{"compound": "hexagonal tantalum niobium nitride (Ta2NbN3)", "space_group": "P-6, #174", "system": "(0001) in-plane biaxial strain of -2.4%", "method": "PET-OMat-S (machine-learned potential)", "average volume per atom [Å³/atom]": 11.2}
{"compound": "orthorhombic titanium tantalum silicide (TiTaSi4)", "space_group": "Amm2, #38", "system": "(001) in-plane biaxial strain of -0.75%", "method": "MACE-MPA-0 (machine-learned potential)", "average volume per atom [Å³/atom]": 14.3}
{"compound": "beta-Li3PO4", "system": "(100) in-plane biaxial strain of +1.5%", "method": "GGA-PBE", "average volume per atom [Å³/atom]": 10.1, "measured": "unstrained Li3PO4 (Pmn21): volume 9.72 Å³/atom (diffraction)"}
{"compound": "tetragonal Cd3Pb3S2Se4", "space_group": "P4mm, #99", "system": "(110) in-plane biaxial strain of -1.6%", "method": "PET-OMat-S (machine-learned potential)", "average volume per atom [Å³/atom]": 25.5}
{"compound": "trigonal scandium indium aluminum nitride (ScInAlN3)", "space_group": "P3m1, #156", "system": "(0001) in-plane biaxial strain of +0.5%", "method": "GGA-PBEsol", "average volume per atom [Å³/atom]": 10.8}
{"compound": "orthorhombic lead titanium oxide (PbTiO3)", "space_group": "Amm2, #38", "method": "GGA-PBE", "average volume per atom [Å³/atom]": 13.1, "measured": "PbTiO3 (P4mm): volume 12.66 Å³/atom (90 K, diffraction)"}
{"compound": "orthorhombic ZrGeSi", "space_group": "Fdd2, #43", "system": "at a pressure of 1.5 GPa", "method": "CHGNet 0.3.0 (machine-learned potential)", "remark": "doubtful: it relaxed to a cell whose proportions differ from the given one's by over 8%", "average volume per atom [Å³/atom]": 17.4}
{"compound": "orthorhombic ruthenium cobalt nickel silicide (RuCo2NiSi8)", "space_group": "Pmmm, #47", "method": "PET-OMat-S (machine-learned potential)", "average volume per atom [Å³/atom]": 13.6}